Computed values

As measured, bulk ZrO2 (monoclinic, P21/c) has a smallest direct gap of 5.3 eV (electron energy loss spectroscopy).
Task: estimate the HSE06@PBE result for a (110)-oriented surface of anatase-type ZrO2 (I41/amd) (8.5 Å film).
Answer: calculated smallest direct gap 5.617 eV

Q: What does HSE06 give for Ga2AlNAs2 (I-4m2)?
A: The calculated smallest direct gap is 0.602 eV.

Q: What does HSE06@PBE give for a (001) slab of HfO2 (about 8 Å thick, with Si for the outermost Hf)?
A: The calculated smallest direct gap is 5.344 eV.

Task: estimate the PBEsol result for a (010)-oriented surface of SnGe4Se2Te3 (Cm) (6.2 Å film) (remark: doubtful).
Answer: calculated smallest direct gap 0.529 eV

Task: estimate the PBEsol result for the (100) surface of SiGeO4 (P21) (4.4 Å film).
Answer: calculated smallest direct gap 4.143 eV

Q: What does HSE06+D4 give for a (11-20)-oriented surface of Hg2ZnS2Se (P3m1) (10.4 Å film)?
A: The calculated smallest direct gap is 1.526 eV.

Task: estimate the HSE06@PBE result for the (100) surface of CsSrBr3 (Pnma) (12.6 Å film).
Answer: calculated smallest direct gap 5.307 eV

Task: estimate the r2SCAN result for antifluorite Li2S (Fm-3m).
Answer: calculated smallest direct gap 5.077 eV

Q: What does HSEsol give for a (11-20)-oriented surface of ordered CdS0.5Se0.5 (P3m1) (6.4 Å film)?
A: The calculated smallest direct gap is 2.714 eV.

As measured, bulk In2O3 (bixbyite, Ia-3) has an optical gap of 3.71 eV.
Task: estimate the GLLB-SC result for a (0001)-oriented surface of rhombohedral In2O3 (7.3 Å film).
Answer: calculated smallest direct gap 3.507 eV

Q: What does HSEsol give for a 2D slab of ordered MoS0.5Se1.5 (Pmn21) (2 layers)?
A: The calculated smallest direct gap is 1.689 eV.

Measurements on GaTe0.5Se0.5 (alloy, monoclinic, C2/m) find a band gap of 1.8 eV (nanostructure, photoluminescence).
Task: estimate the HSE06@PBE result for a sheet of Ga2TeSe (P-3m1) (3 layers).
Answer: calculated smallest direct gap 1.334 eV

Q: What does HSE06 give for a sheet of Sb2Te3 (R-3m) (3 layers)?
A: The calculated smallest direct gap is 0.433 eV.

Task: estimate the HSE06+D3(BJ) result for a (100)-oriented surface of CaMgH4 (P21/m) (5.8 Å film).
Answer: calculated smallest direct gap 4.410 eV

When bulk CdO (rock salt, Fm-3m) is measured, the smallest direct gap is 2.3 eV.
Task: estimate the r²SCAN+D4 result for a (110)-oriented surface of zinc-blende CdO (14.6 Å film).
Answer: calculated smallest direct gap 0.552 eV

Experiment gives BN (hexagonal (layered), P63/mmc) a smallest direct gap of 6.42 eV (film, 300 K, photocurrent excitation spectroscopy).
Task: estimate the HSE03 result for a (11-20)-oriented surface of w-BN (6.4 Å film).
Answer: calculated smallest direct gap 5.193 eV